First-principles data

[DFT-LDA] MoSTe, Br on the Te site in a sheet, 1/12 substitution (remark: doubtful): net spin moment of the cell = 0.000 μB, largest spin moment on one atom = 0.000 μB
[r²SCAN+rVV10] Sb2Ge3O9 [P63/m, no. 176], 2D slab, 1-layer slab (remark: doubtful: it includes the strain energy of another functional's geometry): formation energy = -1.6 eV per atom
[HSE06@PBE] chalcopyrite zinc tin phosphide(110), 6.0 Å thick: theoretical band gap = 0.7 eV [measured: bulk ZnSnP2 (I-42d): band gap = 1.66 eV]
[SCAN] Mo3TeSe5, sheet (remark: doubtful): ionization potential = 5.6 eV
[GFN1-xTB (tight binding)] Ti7NbC4 [R3m]: shear modulus (Hill average) = 89.20 GPa, Young's modulus (Hill average) = 233.0 GPa, elastic constant C11 = 316.2 GPa, elastic constant C12 = 143.9 GPa, elastic constant C13 = 134.9 GPa, elastic constant C33 = 342.5 GPa
[GGA-PBEsol] MgZnO2 [Pmn21], N substituting for O (next to 1 Mg and 3 Zn), under +1% of biaxial strain in the (001) plane ({100} on the underlying tetragonal axes), 25% N (remark: doubtful: the moment doesn't fit the electron count, so bands are partly filled on this k-mesh): net spin moment of the cell = 0.622 μB, largest spin moment on one atom = 0.260 μB
[GGA-PBEsol] TiP (titanium phosphide) [P63/mmc, no. 194], (11-20) facet, 8.6 Å thick: work function = 4.3 eV
[PET-OMat-S (machine-learned potential)] MoS2 (molybdenum disulphide), neutral vacant Mo site in a sheet, in-plane biaxial strain ε = +1.5%, 36-atom cell, S-rich limit: formation energy = 3.7 eV
[GGA-PBE] NiAs-type CrSb [P63/mmc], (10-10) surface, 6.8 Å film: theoretical band gap = 0.0 eV [measured: bulk CrSb (P63/mmc): band gap = 0 eV (a metal, no gap)]
[r²SCAN] CdPbTe2 [R3m, no. 160], 2D slab, 1-layer slab (remark: doubtful): ionization potential = 5.5 eV
[DFT-LDA] C2/c clinoferrosilite (ferrous metasilicate), (001) facet, 5.0 Å thick: ionization potential = 5.5 eV
[r²SCAN] Na2TeO3 (sodium tellurite) [Pma2, no. 28], (100) facet, 10.6 Å thick: mean distance to the nearest neighbour = 2.037 Å, distance between the film's outermost nuclei = 8.253 Å, shortest distance between two atoms = 1.883 Å
[PBEsol+D3(BJ)] HgTe (mercury telluride) [F-43m, no. 216]: bulk modulus = 48 GPa [measured: bulk modulus = 45.5 GPa]
[PET-OMat-S (machine-learned potential)] zinc-blende InSb [F-43m], neutral In interstitial, 32-atom cell, Sb-rich: formation energy = 1.5 eV
[PET-OMat-S (machine-learned potential)] Na4H3F [P4/mmm, no. 123]: volume = 14 Å³ per atom
[GGA-PBEsol] AuPd(10-10) [R-3m, no. 166], 4.1 Å thick: work function = 5.4 eV